Calculated properties

NbS2F2 (P-1, No. 2), two-dimensional (2D) nanosheet, 1 ML; HSE06+D3; ionization potential 6.2 eV
Au3Pt12V (P4/mmm, No. 123), neutral platinum monovacancy (v_Pt) (site 2 of 5), supercell of 32 atoms; PBEsol+DMFT; largest lasting moment of a d shell in the paramagnet 0.738 μB; largest instantaneous moment of a d shell 1.988 μB
CuAgCs2Br6(100) (I4/mmm, No. 139), 3.7 Å thick film; SOGGA; electron affinity 5.6 eV
BiGaZr6 (Pm-3, No. 200), hafnium at the zirconium position (Hf_Zr), 1 out of 24; r²SCAN; density of states within about 0.4 eV of the Fermi level 1.141 states/eV per atom
CdSn5Se6 (C2/m); PET-OMat-S (machine-learned potential); volume 27 Å³ per atom
Ni5AsTe2 (I4/mmm, No. 139); rVV10; volume 17 Å³ per atom
CaTa4O11 (P6322), S substituting for O (site 3 of 3), 1 in 22; revPBE0; theoretical widest gap near the Fermi level 4.454 eV; theoretical gap between filled and empty levels 4.454 eV [experimental value: undoped CaTa4O11 (P6322): band gap 4.4 eV (powder)]
ScVCr2O6 (R3), neutral Sc-on-V antisite, 40-atom cell, from the pure elements; r2SCAN+rVV10 (remark: doubtful: it includes the strain energy of another functional's geometry); defect formation energy -3.9 eV
Sn2Si5C6Ge (R3m, No. 160), nitrogen at the carbon position (N_C) (site 4 of 6), 1 out of 18; BEEF-vdW; density of states within about 0.4 eV of the Fermi level 0.126 states/eV per atom
Co5Fe4Zr2Hf (P1, No. 1); r²SCAN; energy of formation -0.2 eV per atom
Fe5Si3 (P63/mcm), Ru substituting for Fe (8-fold site), 1 in 20; MGGAC; density of states within about 0.4 eV of the Fermi level 0.655 states/eV per atom; spin polarisation near the Fermi level -61.20 %; net spin moment of the cell 38.23 μB; largest spin moment on one atom 2.443 μB
NbPtAu (Cmcm); GGA-PBEsol; energy of formation -0.5 eV per atom
AlGa3BAs5 (Imm2, No. 44); r²SCAN; theoretical band gap 0.8 eV
GaPd2SrSi (P4/nmm, No. 129); PET-MAD-S 1.6 (machine-learned potential); elastic constant C44 37.85 GPa; Poisson's ratio (Hill average) 0.353; longitudinal speed of sound in a polycrystal 4.426 km/s; transverse speed of sound in a polycrystal 2.108 km/s; elastic Debye temperature 263.7 K
AgHS (Aem2, No. 39), two-dimensional (2D) nanosheet, 1 ML; r2SCAN+D3(BJ); ionization potential 5.6 eV
GaCo8(001) (I4/mmm, No. 139), 3.5 Å thick film; HISS (remark: doubtful: the cells may be in different spin or electronic states, so their differences needn't come from the stated change); net moment 1.7 μB per atom
Mg8Bi (I4/mmm), (101) surface, 12.1 Å film; r²SCAN; density of states within about 0.2 eV of the Fermi level 0.447 states/eV per atom
Cu3NiSc4(110) (P4/mmm, No. 123), 4.5 Å thick film; HSE06 (remark: doubtful: it includes the strain energy of another functional's geometry); surface energy 1.3 J/m²
YScN2 (Pmmm); EV93 (remark: doubtful: the gap is so narrow that the bands may be inverted); mean electron mass 0.20 electron masses
Zn2In2S5 (R3m), sheet, 1 layer; r2SCAN+D3(BJ); mean distance to the nearest neighbour 2.380 Å; height between the outermost atoms 12.60 Å; lattice constant a 3.851 Å
SrS3, slab cut parallel to the (100) plane, roughly 13 Å in thickness, outermost S sites occupied by O; BEEF-vdW (remark: doubtful: the cells may differ in a second way, such as a distortion that only some of them made, so their differences needn't come from the stated change); theoretical smallest direct gap 1.689 eV
ZnCuNiTi (F-43m, No. 216); r²SCAN; density of states within about 0.4 eV of the Fermi level 0.675 states/eV per atom
NiFe5Hf6(001) (Immm, No. 71), 19.8 Å thick film; GGA-PBEsol; theoretical band gap 0.0 eV
Mg2C3 (C2/m, No. 12), aluminum at the magnesium position (Al_Mg), 1 out of 24; optB88-vdW (remark: doubtful: it includes the strain energy of another functional's geometry); substitution energy 1.7 eV
3R-NbSe2 (R3m), Bi substituting for Se (site 1 of 2), 1 in 32; HSE06+D3(BJ) (remark: doubtful: the cells may differ in a second way, such as a distortion that only some of them made, so their differences needn't come from the stated change); density of states within about 0.4 eV of the Fermi level 0.372 states/eV per atom
La2MgP2 (P4/mbm, No. 127); OFR2; density of states within about 0.2 eV of the Fermi level 0.193 states/eV per atom
PtScGe(001) (Pnma, No. 62), 3.7 Å thick film; r²SCAN; density of states within about 0.2 eV of the Fermi level 0.610 states/eV per atom
InCuNi2 (I-4m2, No. 119); PET-OMat-S (machine-learned potential); energy of formation 0.0 eV per atom
In5AgS4Se4 (P-42m, No. 111), neutral indium monovacancy (V_In) (next to 4 S), supercell of 28 atoms; HISS; theoretical gap between filled and empty levels 0.000 eV
ScSbO4 (P21/c, No. 14); GGA-PBEsol; mean electron mass 0.46 electron masses
Y3AsS2(100) (Immm, No. 71), 5.9 Å thick film; HSEsol; density of states within about 0.2 eV of the Fermi level 0.276 states/eV per atom
Sn3Ag2Se8(110) (C2/m, No. 12), 13.0 Å thick film; GGA-PBEsol; ionization potential 5.1 eV